First-principles data

compound, space group, system, theory, remark, result, experiment
orthorhombic CsCaI2Br, Pmmm, -1% biaxial strain in the (001) plane, RPBE, -, theoretical band gap 3.9 eV, -
InGaSe2, -, "sheet, +2.25% biaxial strain in its plane", MACE-MPA-0 (machine-learned potential), without LO-TO splitting, highest optical phonon frequency at Γ 240 cm^-1, -
CuPt-ordered GaAlAs2, R3m, -, GFN1-xTB (tight binding), -, cell volume per atom 23 Å³ per atom, -
ZrTiAs2, P3m1, P3m1 order with 23% unlike pairs, BLYP, -, formation energy from the elements -1.0 eV/atom, -
orthorhombic Fe6Co5Ni, Pmmm, +4.5% shear strain between [010] and [100], DFT (PBE), -, density of states within about 0.4 eV of the Fermi energy 0.854 states/eV per atom; electron spin polarization in an energy window around EF -61.85 %; largest single-site spin moment (m_max) 2.744 μB, -
monoclinic YScAl2O6, P21/c, -, DFT (PBE), -, conduction-band effective mass 0.50 m₀, -
Ruddlesden–Popper SRO327, I4/mmm, "-4.5% uniaxial strain along [110], other dimensions held", DFT (PBEsol), doubtful, largest single-site spin moment (m_max) 0.515 μB; energy difference ΔE with respect to the unstrained lattice 15.64 meV atom⁻¹, -
monoclinic Sn3Si2, Cm, -1% biaxial strain in the (001) plane, GFN1-xTB (tight binding), -, energy difference ΔE with respect to the unstrained lattice 1.461 meV atom⁻¹; mean in-plane stress σ∥ (positive = tensile) -0.833 GPa, -
Sr2GeTe3, P-3m1, -, DFT (PBE), -, "theoretical direct gap Eg,dir 0.986 eV", -
zincite (zinc monoxide), -, -, PET-MAD-S 1.6 (machine-learned potential), without LO-TO splitting, highest optical phonon frequency at Γ 545 cm^-1, "highest zone-centre phonon = 551.7 cm⁻¹ (single crystal, 10 K, inelastic neutron scattering)"
hexagonal MnFeGa, P63/mmc, -, DFT (PBE), -, magnetic moment per atom 1.6 μB per atom, -
cubic disilver sulfide, Fm-3m, -, DFT-LDA, doubtful, wavenumber of the lowest-lying optical phonon at the Brillouin zone centre (negative if imaginary) -46.89 cm^-1, -
AlB2-type lutetium disilicide, -, +1.5% biaxial strain in the (0001) plane, DFT (r2SCAN), -, density of states within about 0.2 eV of the Fermi energy 0.519 states/eV per atom; mean magnitude of the group velocity on the Fermi surface 7.367 10⁵ m/s; energy difference ΔE with respect to the unstrained lattice 5.275 meV atom⁻¹; mean in-plane stress σ∥ (positive = tensile) 3.054 GPa, -
tetragonal RuNi2Si6, I4/mmm, -, SevenNet-l3i5 (machine-learned potential), without LO-TO splitting, highest optical phonon frequency at Γ 385 cm^-1, -
orthorhombic HfSi2O6, C222, +1.2% shear strain between [100] and [001], PET-MAD-S 1.6+D3(BJ) (machine-learned potential), -, energy difference ΔE with respect to the unstrained lattice -0.024 meV atom⁻¹; shear stress -0.009 GPa, -
orthorhombic CsBaCrO3, Cmce, -, DFT (r2SCAN), -, magnetic moment per atom 0.5 μB per atom, -
B20 osmium monosilicide, -, -, DFT (PBEsol), -, cell parameter a 4.743 Å; mass density 13.59 g/cc; mean nearest-neighbour (NN) spacing 2.381 Å; minimum distance from Os to its nearest neighbors 2.381 Å; distance from osmium to the furthest atom in its first coordination sphere 2.420 Å, "a = 4.729 Å (cubic), density = 13.704 g/cm³ (X-ray)"
monoclinic GeSi2O6, C2, +3.6% biaxial strain in the (010) plane, PET-OMAD-S (machine-learned potential), -, energy difference ΔE with respect to the unstrained lattice 10.11 meV atom⁻¹; mean in-plane stress σ∥ (positive = tensile) 3.281 GPa, -
monoclinic HfCoNi2Si4, Pm, +1.6% uniaxial strain along [100], DFT (PBE), -, cell parameter a 5.095 Å; unit-cell parameter b 3.390 Å; unit-cell parameter c 6.647 Å; mass density 7.018 g/cc; mean nearest-neighbour (NN) spacing 2.352 Å; minimum distance from Hf to its nearest neighbors 2.728 Å, -
monoclinic Pb3Se2Te, C2/m, C2/m order, GFN1-xTB (tight binding), -, cell volume per atom 27 Å³ per atom, -
orthorhombic Cd4S3Se, Pmm2, -, MACE-MPA-0 (machine-learned potential), without LO-TO splitting, highest optical phonon frequency at Γ 264 cm^-1, -
LaYSe3, P3m1, -, SCAN, doubtful: it includes the strain energy of another functional's geometry, formation energy from the elements -2.1 eV/atom, -
rhombohedral ScInGa2O6, R3, R3 order with 38% unlike pairs, hybrid DFT (HSE06), doubtful: it includes the strain energy of another functional's geometry, energy difference ΔE with respect to the R3 arrangement having 25% dissimilar-atom pairs 0.857 meV atom⁻¹, -
MgCr4S8, R3m, +1.5% uniaxial strain along [11-20], DFT (PBE), -, mean strain normal to the load axis -0.465 %, -
Ti2TaVSi4, Pmm2, -, revPBE, -, density of states within about 0.2 eV of the Fermi energy 0.611 states/eV per atom, -
rhombohedral lithium metaniobate, R3m, -, hybrid DFT (HSE06), -, "theoretical direct gap Eg,dir 5.086 eV", "LiNbO3 (R3c): smallest direct gap = 4.3 eV (single crystal, 298 K, direct transition)"
trigonal Ag2CuSn, P3m1, -, MACE-MPA-0 (machine-learned potential), -, polycrystalline shear modulus in the Voigt-Reuss-Hill approximation 13.47 GPa; aggregate Young's modulus Y (VRH) 37.86 GPa; C11 78.71 GPa; C12 58.50 GPa; C13 57.08 GPa; C33 101.0 GPa, -
hexagonal LuAl3C3, P63/mmc, on the lattice of ScAl3C3, optB88-vdW, -, density of states within about 0.4 eV of the Fermi energy 0.034 states/eV per atom, -
orthorhombic SnGeS2, Pmn21, at 4 GPa, rVV10, -, "theoretical direct gap Eg,dir 1.078 eV", -
orthorhombic ZrTiTa2Si2, Amm2, at 6 GPa, LAK, -, theoretical band gap 0.0 eV, -
Rb2S, Pnma, -, SevenNet-l3i5+D3(BJ) (machine-learned potential), -, cell volume per atom 35 Å³ per atom, Rb2S (Fm-3m): volume = 37.31 Å³/atom (diffraction)
orthorhombic Ca3SnTi2O9, Cmmm, on the lattice of Pb3SnTi2O9, LDA+U, -, theoretical band gap 2.7 eV, -